First-principles data

Formula  Symmetry  Case  Method  Calculated minimum direct band gap [eV]  measured
Cs2MoO2S2 (001)  No. 15  4.4 Å slab  SG4  2.737  -
CsSnS3 (110)  No. 2  14.4 Å slab  LDA  1.867  bulk CsSnS3 (triclinic, P-1): band gap = 2.44 eV
RbMnO4  Pnma  -  HSE06  3.628  -
CaZnTeO5  No. 15  -  BEEF-vdW  2.188  -
CdHg2SeTe2  Imm2  (100) surface, 6.8 Å film  HSE06  1.389  -
BiSBr  No. 11  2D sheet, layer number N = 1  HSE06+D3  2.973  BiSBr (Pnma): smallest direct gap = 2.03 eV (film, photothermal deflection spectroscopy)
GaTaO4  C2/m  (100) surface, 18.0 Å film  mTASK  3.525  -
PdAgF4 (001)  No. 14  11.2 Å slab  r2SCAN+SOC  0.312  -
CsBeF3 (001)  No. 19  6.5 Å slab  HSE06  8.192  -
UPb2TeO8  No. 14  -  r2SCAN  2.038  -
ordered NiSe0.5S1.5  No. 164  2D sheet, layer number N = 1  r2SCAN+D3(BJ)  1.042  -
IrPTe  No. 31  -  r2SCAN  1.423  -
Lu2TlF7 (100)  No. 65  3.4 Å slab  HSE06  6.843  -
AgHg2BSe4 (100)  No. 82  8.6 Å slab  r2SCAN+D4  1.132  -
CaSiN2 (110)  No. 122  7.4 Å slab  HSEsol  3.811  bulk CaSiN2 (Pbca): optical gap = 4.5 eV (at an unstated temperature, by diffuse reflectance)
In4GaP2As3  C2  (100) surface, 9.3 Å film  r2SCAN  1.268  -
Li2BaSrSb2  P-3m1  (11-20) surface, 12.1 Å film  HSE06  1.549  -
Ti2GeO6 (001)  No. 136  4.4 Å slab  HISS  3.699  -
WO2Cl2  Cc  -  r2SCAN+rVV10  2.461  band gap = 2.8 eV (UV-vis diffuse reflectance)
Sr2TiPtO6  I4/m  (100) surface, 5.5 Å film  HISS  2.968  -
K2CdSnS4  I-42m  (001) surface, 13.4 Å film  HSE12s  1.127  -
ordered PbS0.5Se0.5 (101)  No. 141  10.7 Å slab  HSE06  1.629  bulk PbS0.5Se0.5 (alloy, Fm-3m): band gap = 0.33 eV (300 K)
ordered In0.2Ga0.8Sb (100)  No. 82  14.7 Å slab  HISS+SOC  1.294  -
Mg3V2O8 (0001)  No. 166  4.6 Å slab  LDA  0.604  bulk Mg3V2O8 (Cmce): optical gap = 3.85 eV (fundamental absorption boundary, optical absorption)
ordered In0.5Ga0.5S (010)  No. 11  9.2 Å slab  HISS  2.332  -
KLiZnTe2 (100)  No. 119  17.3 Å slab  HSE06  2.131  -
CuBSSe  No. 9  -  HISS  2.795  -
Rb2PtH6 (110)  No. 225  6.0 Å slab  HSE06  5.029  -
Ag2HgI4 (101)  No. 121  11.3 Å slab  HSE12s  2.760  Ag2HgI4 (I-4): band gap = 2.45 eV (nanostructure, diffuse reflectance)
AcHO2  P21/m  (100) surface, 13.0 Å film  HSE06  4.515  -
KNaLaNbO5 (100)  No. 129  8.6 Å slab  HSE12s  4.303  -
BaAlSnH  -  (11-20)-oriented film, with a thickness of about 11 Å, orientation given in the ordered crystal's own axes  PBEsol  0.530  -